Computed values

DFT (LDA) run on CsBiS₂ (space group R3m, no. 160) finished: average volume per atom = 29 A^3/atom
DFT-PBEsol run on K2Cu2TiSe4 (space group C222) finished: average volume per atom = 24 A^3/atom
r2SCAN+D3(BJ) run on InAl₃Se₄ (space group P6₃mc, no. 186) finished: average volume per atom = 26 A^3/atom
DFT-PBEsol run on HfNbO₄ (space group P-42₁m, no. 113) finished: average volume per atom = 12 A^3/atom
AM05 run on CaCr₂S₄ (space group P2/m, no. 10), parallel spin configuration finished: average volume per atom = 19 A^3/atom
SCAN run on Sr₂AgO₂I (space group R-3m, no. 166) finished: average volume per atom = 25 A^3/atom
hybrid DFT (HSE06) run on Sc₈AsP₅Se₂ (space group Immm, no. 71) finished: average volume per atom = 19 A^3/atom
DFT-PBEsol run on Ta2V3N5 (space group P-6m2) finished: average volume per atom = 9 A^3/atom
PET-OMAD-S (machine-learned potential) run on Mn₅CoNi (space group R3m, no. 160) finished: average volume per atom = 10 A^3/atom
PET-OMAD-S (machine-learned potential) run on Na4Si3Ge (space group Pmm2) finished: average volume per atom = 24 A^3/atom
HSE06+D3(BJ) run on C10H20N6NiO8S2 (space group P-1), at 0.5 GPa (remark: doubtful: the cell isn't fully relaxed) finished: average volume per atom = 9 A^3/atom [lab value: C10H20N6NiO8S2 (P-1) at ambient pressure: volume = 9.36 Å³/atom (293 K, diffraction)]
DFT-PBEsol run on Cu₆Hf₂TaAs₆ (space group P-31m, no. 162) finished: average volume per atom = 16 A^3/atom
HISS run on CaPd₃B (space group Pm-3m, no. 221) finished: average volume per atom = 16 A^3/atom
PET-OMat-S+D3(BJ) (machine-learned potential) run on IF5 (space group Cmc21), +2% biaxial strain in the (001) plane finished: average volume per atom = 17 A^3/atom [lab value: unstrained IF5 (C2/c): volume = 15.91 Å³/atom (diffraction)]
DFT-PBEsol run on Ir3Ag4Cu (space group P2/m) finished: average volume per atom = 15 A^3/atom
rMS-RPBEl run on La₂CoNiCu₂Si₄ (space group P4mm, no. 99), (110) plane strained biaxially by +3% finished: average volume per atom = 17 A^3/atom
PET-OMat-S (machine-learned potential) run on TaIr₂ (space group Cmmm, no. 65), under uniaxial strain of -1.5% in the [100] direction finished: average volume per atom = 15 A^3/atom
DFT (r2SCAN) run on Ca4ZnCu5Sn2 (space group Amm2) finished: average volume per atom = 19 A^3/atom
DFT-PBEsol run on Cs2LiCrH6 (space group P-3m1), spins ferromagnetic finished: average volume per atom = 16 A^3/atom
DFT-PBEsol run on InGaZnO4 (space group R3m), +1% biaxial strain in the (10-10) plane finished: average volume per atom = 12 A^3/atom
r2SCAN+SOC run on Y3PdIn5 (space group P-62m) finished: average volume per atom = 24 A^3/atom
DFT (r2SCAN) run on KLi₃Ta₄O₁₂ (space group Im-3, no. 204) finished: average volume per atom = 11 A^3/atom
PET-OMAD-S+D3(BJ) (machine-learned potential) run on CSe2 (space group Pbcn) finished: average volume per atom = 25 A^3/atom
MACE-MPA-0 (machine-learned potential) run on SrIn₅O₈ (space group F-43m, no. 216) finished: average volume per atom = 15 A^3/atom